{"compound": "CsAgO", "space_group": "No. 139", "system": "started as I-4m2", "method": "MACE-MPA-0 (machine-learned potential)", "volume [Å³/atom]": 28.2, "lab value": "volume = 26.96 Å³/atom (diffraction)"}